First-principles data

MoPt2Au2 (space group P-3m1) (+2% uniaxial strain along [1-100]) was studied in r2SCAN, where its computed band gap equals 0.00 eV.

CdZn3S2Te2 (space group R3m) was studied in HSE06, where its computed band gap equals 0.71 eV.

Within DD-RSH-CAM, ordered Mg0.2Zn0.8O (space group C2/m, no. 12) is found to have a computed band gap of 4.70 eV. As measured, Mg0.2Zn0.8O (alloy, wurtzite, P63mc) has an optical gap of 3.75 eV (film, 300 K, nominal composition, Mg fraction 0.1725 by EDX, Tauc plot of absorption).

CaB2C2 (space group I4/mcm, no. 140) was studied in r2SCANh, where its computed band gap equals 1.11 eV.

Within DSH, K2Au2Se3S (space group Amm2, no. 38) is found to have a computed band gap of 2.06 eV.

GeSi5C6 (space group Pmm2, no. 25) was studied in EV93, where its computed band gap equals 1.49 eV.

rock-salt ScSe (space group Fm-3m) was studied in HSE12s, where its computed band gap equals 0.00 eV.

RbCs4F5 (space group C2/m) was studied in r2SCAN0, where its computed band gap equals 8.50 eV.

GaAlPSb (space group Pmm2) was studied in SCAN0, where its computed band gap equals 1.72 eV.

cubic KTaO3 (relaxed from Pm-3m) was studied in PBEsol, where its computed band gap equals 2.13 eV. In experiments on KTaO3 (Pm-3m), the band gap is 3.6 eV (perovskite).

Ba3CuN2O (space group P4/mmm, no. 123) was studied in LAK (remark: doubtful: a missing or small moment may come from starting with too little spin, or none), where its computed band gap equals 0.00 eV.

Rb2MnI4 (space group I4/mmm, no. 139) (-1.5% equibiaxial strain in (001)) was studied in PBEsol, where its computed band gap equals 1.68 eV.

Within HISS, ordered In0.5Al0.5O (space group Cm, no. 8) is found to have a computed band gap of 1.03 eV.

AgC2N3 (space group Pnma, no. 62) (-1% [001] uniaxial strain) was studied in r2SCAN, where its computed band gap equals 3.99 eV.

monoclinic InVO4 (space group C2/m) was studied in LDA+U, where its computed band gap equals 3.19 eV.

chalcopyrite CuBS2 was studied in HSE06, where its computed band gap equals 2.83 eV. As measured, it has an optical gap of 3.61 eV (at an unstated temperature, by diffuse reflectance, on a powder).

Within WC, Ca3PbF8 (space group Pm-3m) (+1.6% biaxial strain in the (001) plane) is found to have a computed band gap of 4.92 eV.

c-BN ([110]–[001] shear strain: +0.75%) was studied in HSE06, where its computed band gap equals 5.79 eV. Experiment gives unstrained BN (cubic, F-43m) a band gap of 6.4 eV.

Within HSE06, ordered Sc0.25Al0.75N (space group P3m1, no. 156) is found to have a computed band gap of 4.22 eV.

Within r2SCAN+SOC, TiTa2Ge2Si4 (space group C222, no. 21) is found to have a computed band gap of 0.00 eV.

Within r2SCAN, La4GePTe2 (space group P2/m) is found to have a computed band gap of 0.00 eV.

Within HSE06, Li3Rh6Si2Ge (space group Immm, no. 71) is found to have a computed band gap of 0.00 eV.

Within r2SCAN+D3(BJ), NTe2O (space group P-1, no. 2) is found to have a computed band gap of 0.00 eV.

Within r2SCAN, WTaRu6 (space group P-6m2) is found to have a computed band gap of 0.00 eV.